First-principles data

In experiments on MnSe (P63mc), the volume is 24.70 Å³/atom (diffraction). DFT-PBE predicts that MnSe (I-4m2) has a cell volume per atom of 24.5 Å^3/atom. CHGNet 0.3.0 (machine-learned potential) predicts that LiNO3 (R-3c, rhombohedral) has a cell volume per atom of 10.2 Å^3/atom.